{"compound": "CdGeO3 (cadmium metagermanate)", "space_group": "R-3c", "method": "PET-OMAD-S (machine-learned potential)", "volume [Å³ per atom]": 10.4, "experiment": "CdGeO3 (C2/c): volume 13.41 Å³/atom (diffraction)"}
{"compound": "cubic CsCdCl3", "space_group": "Pm-3m", "method": "MACE-MPA-0 (machine-learned potential)", "volume [Å³ per atom]": 30.5, "experiment": "volume 28.12 Å³/atom (diffraction)"}